formula; space group; case; lab value; method; remark; result
Hf3Ru2Pt; P4/mmm; -; -; HSE06; -; atomic volume 17 A^3/atom
ZrTaSnS6; P3m1; on the lattice of ZrTaSnSe6; -; HSE06+D3(BJ); -; mean density of states in a window of roughly ±0.2 eV centred on E_F 0.230 states/eV per atom
NiSi2P3; Imm2; under uniaxial strain of +3% in the [100] direction, other dimensions fixed; -; PBEsol; -; min. optical phonon freq. at Γ (imag. as negative) 131.8 cm⁻¹
Nb10PbSi; C2/m; -; -; HSE06; -; atomic volume 18 A^3/atom
Sr2PbSnO6; P2_1/c; -; -; HSE06; -; formation energy per atom -2.0 eV/atom
Sr2Zn4GaSnGe2; Amm2; -; -; PBEsol; -; formation energy per atom -0.4 eV/atom
TaCu2; I4/mmm; -; -; BEEF-vdW; -; "basal-plane ρλ 5.266 10⁻¹⁶ Ω m²; ρλ along the c-axis 8.199 10⁻¹⁶ Ω m²"
MoZnInF6; P312; -; -; optB86b-vdW+U+SOC; -; net magnetic moment μ 0.3 μB per atom
Ca3Ag2; P-3m1; -; -; LDA; -; formation energy per atom -0.2 eV/atom
bixbyite In2O3; -; under biaxial strain of +2.4% in the (001) plane, other dimensions fixed; unstrained In2O3 (cubic bixbyite, Ia-3): highest zone-centre phonon 636.2 cm⁻¹ (single crystal, 10 K, Raman spectroscopy); r2SCAN; without LO-TO splitting; highest Γ-point phonon frequency 578 cm⁻¹
TaAu2Al; P63/mmc; -; -; PBEsol; -; "mean density of states in a window of roughly ±0.2 eV centred on E_F 0.456 states/eV per atom; Hill-averaged shear modulus G_H 38.85 GPa; modulus of elasticity (Hill average) 108.7 GPa; elastic stiffness c11 226.4 GPa; elastic stiffness c12 189.6 GPa; elastic stiffness c13 120.6 GPa"
NbNiSi; I4/mmm; with the lattice vectors of ZrNiSi; -; LDA; -; mean density of states in a window of roughly ±0.2 eV centred on E_F 0.779 states/eV per atom
V2In; I4/mmm; -2% (001) biaxial strain; -; HSE06; -; calculated band gap E_g 0.0 eV
RuPt; Pmma; with the lattice vectors of RuRh; -; PBEsol; -; "mean density of states in a window of roughly ±0.2 eV centred on E_F 1.381 states/eV per atom; Fermi-surface average of v_F 3.366 10⁵ m/s; direction-averaged ω_p 6.610 eV; orientationally averaged ρλ figure of merit 5.242 10⁻¹⁶ Ω m²"
zinc blende SrO; -; -; SrO (Fm-3m): volume 14.99 Å³/atom (diffraction); MACE-MPA-0 (machine-learned potential); -; atomic volume 23 A^3/atom
BiSb3S4Te2; Cm; -; -; r2SCAN+D3(BJ); -; atomic volume 28 A^3/atom